CaIr2Si2 (space group I4/mmm), wavelength: 800, thickness: 10 by PBEsol => CIE b* 12, chroma 13, α_sol (flat surface) 48 %, luminous transmittance in daylight (10 nm film) 29 %, spectral bandwidth of optical hyperbolicity 0.00 eV, polarization contrast in reflectance at 800 nm 19 points
SrTa4O11 (space group P6_322) by r2SCAN => magnetic moment 0.0 μB/atom
ThGe2As4 (space group Cccm) by r2SCAN => magnetic moment 0.0 μB/atom
LaCoBeP2 (space group I-4m2) by phonons alone in r2SCAN, at 300 K => electronic mean free path ℓ at T = 300 K calculated with r²SCAN 3.5 nm
Ba2AlH7 (space group C2/c) by G₀W₀@r2SCAN (with r2SCAN's spin-orbit coupling added) => minimum vertical band gap from one-shot GW with spin-orbit coupling 5.20 eV, calculated energy difference between the lowest direct and fundamental quasiparticle gaps (G₀W₀ including spin–orbit coupling) 0.15 eV
LuSeF (space group Pmmn) by r2SCAN+D4 => calculated VBM–CBM gap 2.3 eV
LiPdBi (space group F-43m) by r2SCAN => α_sol (flat surface) 24 %, quasi-static Q_LSPR (−ε1/ε2) at 633 nm 3.82, reflectance (633 nm) 87 %, luminous transmittance in daylight (10 nm film) 68 %
Na3AlAs2 (space group Ibam) by HSE06 with spin-orbit coupling => offset of the lowest direct bandgap above the fundamental bandgap (HSE06 hybrid functional with spin–orbit interaction) 0.06 eV, SOC-induced band gap narrowing (HSE06) 0.00 eV
BiI2Br (space group Imm2) by r2SCAN, averaged at 300 K => average effective mass of holes 1.58 m0
chalcopyrite copper gallium telluride by r2SCAN+rVV10 => ρ 5.99 g/cm^3, ΔE vs. competing phases -33 meV per atom, cohesion energy 3.36 eV per atom [observed: density = 5.99 g/cm³ (chalcopyrite), cohesive energy = 3.239 eV per atom (heat of atomization)]
ScSCl (space group Pmmn) by r2SCAN with independent particles and HSE06's gap, where absorption reaches 1 per μm (remark: 0.30 eV above the gap) => photon energy at α = 1 × 10⁴ cm⁻¹ 3.44 eV
Ra2LaI2Br5 (space group P21/m) by r2SCAN+rVV10 => ρ 5.68 g/cm^3, ΔE vs. competing phases 50 meV per atom, cohesion energy 4.06 eV per atom
AcInSe2 (space group R-3m) by r2SCAN => heat of formation -1.5 eV per atom
hexagonal palladium silicide by r2SCAN, for the best-conducting or the mean polarisation => lowest plasmon energy for the electric field along the most conductive direction or averaged over directions 16.39 eV
Na4BN2(N3) (space group P2/m) by HSE06 => calculated VBM–CBM gap 3.0 eV
TlErP2Se6 (space group P2_1) by r2SCAN+rVV10 => volume 26 Å3/atom
ordered Hg0.2Zn0.8O (space group C2/c) by r2SCAN => calculated smallest valence-to-conduction band separation at the same k-point 1.16 eV
Zr3Al (space group Pm-3m) by PBEsol => electron-phonon-coupling-weighted log-average phonon energy 16.7 meV, London penetration depth λL in the clean limit 62 nm, superconducting coherence length in the clean limit 1106 nm, product λ⟨ω²⟩ of EPC constant and mean square phonon frequency 133 meV²
ZnWO4·H2O (space group P-1) by PBEsol => volume 12 Å3/atom
titanium monosilicide (TiSi) (space group P-6m2) by r2SCAN => ρ 3.50 g/cm^3, cohesion energy 4.96 eV per atom, DOS(EF) 0.312 per eV per atom [observed: TiSi (Pnma): density = 4.21 g/cm³ (X-ray)]
Bi4Ti3O12 (space group Aea2) by G0W0 with spin-orbit coupling => calculated VBM–CBM gap 3.9 eV [observed: band gap = 3.33 eV (orthorhombic layered perovskite (Aurivillius), powder, UV-vis diffuse reflectance spectroscopy)]
NaAgSnO3 (space group C2/m), temperature: 300 by Boltzmann equation in PET-MAD, on a structure that the potential relaxed and DFT didn't => mean LTC at 300 K (phonon Boltzmann equation, machine-learned force field) 2.19 W m⁻¹ K⁻¹, BTE-calculated κ_latt in the direction of easiest heat flow at 300 K (ML interatomic potential) 2.95 W m⁻¹ K⁻¹, phonon thermal conductivity κph in the direction where it is lowest, from the Boltzmann equation with an ML potential at 300 K 1.65 W m⁻¹ K⁻¹, κph anisotropy ratio (max/min, 300 K, MLFF + BTE) 1.79, κL,avg (300 K, isotopically pure, BTE, MLIP) 2.20 W m⁻¹ K⁻¹, avg. phonon linewidth/frequency (300 K, BTE, ML potential) 4.2 %
BeZrN2 (space group P3m1) by r2SCAN => ρ 5.00 g/cm^3, ΔE vs. competing phases 192 meV per atom, cohesion energy 6.14 eV per atom
LuNiSi2P (space group Cmmm) by r2SCAN => magnetic moment 0.0 μB/atom
Ag2Os3O9 (space group Im-3) by r2SCAN => ρ 7.91 g/cm^3, ΔE vs. competing phases 77 meV per atom, cohesion energy 4.81 eV per atom, DOS(EF) 0.13 per eV per atom
GeSe2 (space group Pna21) by r2SCAN+D4 => volume 27 Å3/atom
Rb4AgSnBi2 (space group Pma2) by r2SCAN+rVV10 => heat of formation -0.4 eV per atom
Na3H3Se2S (space group P2_1/m) by HSE06 => calculated VBM–CBM gap 3.8 eV
Sc3ReC4 (space group Immm), wavelength: 633, thickness: 10 by PBE => chroma 6, α_sol (flat surface) 52 %, daylight transmission through a film of thickness 10 nm 27 %, spectral bandwidth of optical hyperbolicity 0.00 eV
AgTeO2(NO3) (space group Pbcn) by G₀W₀@r2SCAN (with r2SCAN's spin-orbit coupling added) => minimum vertical band gap from one-shot GW with spin-orbit coupling 3.88 eV, calculated energy difference between the lowest direct and fundamental quasiparticle gaps (G₀W₀ including spin–orbit coupling) 0.00 eV
Sn3Ir2Te3 (space group R-3), nonmagnetic calculation by r2SCAN+rVV10 => heat of formation -0.4 eV per atom
SrAl2P2 (space group P6_3/mmc) by r2SCAN+rVV10 => electron density-of-states effective mass 1.59 m0, effective electron mass mn* in the direction of lowest mass 0.26 m0, maximum directional electron effective mass 4.35 m0, vertical energy gap from the conduction band edge to the next band up 0.05 eV, hole density-of-states effective mass 0.32 m0, smallest principal effective mass of holes 0.11 m0